DFT results

* HfSeTe in P3m1, #156, two-dimensional structure, 3-layer slab: PBE+D3(BJ) energy of cleavage 0.5 J/m2
* Ga2AlN3 in Cm, #8, V_N^0 (site 6 of 6), 36-atom host supercell, chemical potentials taken from the elemental phases: MACE-MPA-0 (machine-learned potential) energy of formation 4.5 eV
* WRh3 in P63/mmc, (0001) surface, 4.3 Å film: MACE-MPA-0 (machine-learned potential) specific surface energy 2.2 J/m2
* Ni2AsBi in P-6m2, #187: PBE+rVV10L electronic DOS in a window of about ±0.2 eV centered on the Fermi energy 0.604 states/eV per atom, average Fermi velocity 5.622 10⁵ m/s
* WN2 (tungsten dinitride) in P-6m2, #187: PBEsol volume 9 Å3/atom; vs experiment: WN2 (R-3m): volume 13.18 Å³/atom (diffraction)
* WMoSe4 in Pmma, #51, Mo_Se^0 (next to 2 Mo and 1 W), 24-atom host supercell, chemical potentials taken from the elemental phases: LDA (remark: doubtful: it includes the strain energy of another functional's geometry) energy of formation 5.6 eV
* In, (110) film, about 13 Å thick: PW91 electronic DOS in a window of about ±0.2 eV centered on the Fermi energy 0.564 states/eV per atom
* (110)-oriented RhAl3 surface in P4/mmm, #123, t_film = 6.0 Å: PBEsol average nearest-neighbour interatomic distance 2.592 Å, z_max − z_min of the slab's atomic positions 4.164 Å, shortest interatomic contact 2.518 Å